Crystal, Symmetry, Case, experimental value, Theory, Remark, Result
TiW2Pt2Al3 intermetallic, "P4mm, tetragonal", -, -, WC, -, density of states within about 0.2 eV of the Fermi level 0.483 states/eV per atom
gold aluminum sulfide AuAlS2, "C2/c, monoclinic", "(001) biaxial strain, ε = +0.75%", -, DFT (r2SCAN), -, longest distance from Al to its first shell of neighbours 2.508 Å; strain normal to the (001) plane -0.774 %
BaPt4Cd intermetallic, "F-43m, cubic", fixed BaPt4In cell, -, PET-OMat-S (machine-learned potential), without LO-TO splitting, highest zone-center phonon frequency 180 cm⁻¹
InTiZnGa, Pmmm, -, -, hybrid DFT (HSE06), -, calculated band gap 0.0 eV
Cd4CsP2As, "P4/mmm, tetragonal", -, -, DFT (r2SCAN), -, formation energy -0.3 eV per atom
ordered SrRu2GeAs0.5P0.5, "Amm2, orthorhombic", "(100) biaxial strain, ε∥ = +2%, ε⊥ = 0", -, AM05, -, "energy relative to the unstrained cell 9.436 meV/atom; mean in-plane stress, positive in tension 3.994 GPa"
cadmium zinc selenide CdZn5Se6, "R3m, rhombohedral", -, "CdZn5Se6 (alloy, F-43m): band gap 2.43 eV (295 K, free-exciton photoluminescence)", hybrid DFT (HSE06), -, calculated band gap 2.0 eV
WRh2Al intermetallic, "P4/mmm, tetragonal", -, -, MN12-L, "doubtful: the average over energy may be far from the value at the Fermi level itself, and can even change the other way", density of states within about 0.2 eV of the Fermi level 0.273 states/eV per atom; mean Fermi velocity 6.906 10⁵ m/s
ordered Hg0.4Zn0.6S0.4Te0.6, "R3m, rhombohedral", "[1-100], [11-20] shear strain component = +3%", -, hybrid DFT (HSE06), -, energy relative to the unstrained cell 1.901 meV/atom; shear stress 0.707 GPa
SnSi4O9, "C2, monoclinic", -, -, DFT (r2SCAN), -, mean electronic relative permittivity 3.308; long-wavelength refractive index (mean over directions) 1.819
Y2CuAl3 intermetallic, "Cm, monoclinic", -, -, DFT (PBEsol), -, lowest optical phonon at the zone centre (negative if imaginary) 86.67 cm⁻¹; electron-phonon coupling constant λ 0.427; electrons' mean free path at 300 K 4.266 nm
cadmium tin selenide CdSnSe2, "P4/mmm, tetragonal", fixed CdPbSe2 cell, -, hybrid DFT (HSE06), -, lowest optical phonon at the zone centre (negative if imaginary) -45.11 cm⁻¹
MgHfBi intermetallic, "P4/nmm, tetragonal", -, -, hybrid DFT (HSE06), without LO-TO splitting, highest zone-center phonon frequency 232 cm⁻¹
TiTa2Mo intermetallic, "Fm-3m, cubic", -, -, BEEF-vdW, -, volume 17 Å³ per atom
ordered Hg0.2Zn0.8S0.8Te0.2, "R3m, rhombohedral", -, -, DFT (r2SCAN), -, mean electron effective mass 0.14 electron masses
Cd5SeTe4, I-4, -, -, DFT (PBEsol), -, elastic constant C13 37.49 GPa; elastic constant C33 54.66 GPa; elastic constant C44 20.24 GPa; Poisson's ratio (Hill average) 0.350; longitudinal speed of sound in a polycrystal 3.274 km/s; transverse speed of sound in a polycrystal 1.571 km/s
gold vanadium telluride Au3VTe4, "P-43m, cubic", -, -, vdW-DF, -, formation energy 0.0 eV per atom
Li2B2STe2Se, C2, -, -, DFT (PBEsol), -, mean electron effective mass 0.41 electron masses
potassium vanadium selenide K3VSe4, "I-43m, cubic", -, -, PET-OMat-S (machine-learned potential), -, elastic constant C11 33.44 GPa; elastic constant C12 5.30 GPa; elastic constant C44 -2.77 GPa
MgY2SiO6, I4/m, -, -, hybrid DFT (HSE06), -, mean electron effective mass 0.63 electron masses
ordered In0.5Al1.5O3, "Cm, monoclinic", -, -, r2SCAN+rVV10, -, mean electron effective mass 0.36 electron masses
lithium mercury phosphide Li4HgP2, "R-3m, rhombohedral", -, -, DFT (r2SCAN), -, mean lattice thermal conductivity at 300 K 5.271 W/(m K); lattice thermal conductivity across the c axis at 300 K 4.831 W/(m K); lattice thermal conductivity along the c axis at 300 K 6.153 W/(m K); mean lattice thermal conductivity at 300 K with a single isotope of each element 5.357 W/(m K)
ordered Mg0.2Zn0.8S0.6Te0.4, "Imm2, orthorhombic", -, -, PET-OMat-S+D3(BJ) (machine-learned potential), -, volume 23 Å³ per atom
TaB2, P63/mmc, -, "TaB2 (hexagonal, P6/mmm): formation enthalpy -52 kcal/mol, or -0.752 eV/atom", WC, doubtful: it includes the strain energy of another functional's geometry, formation energy -0.8 eV per atom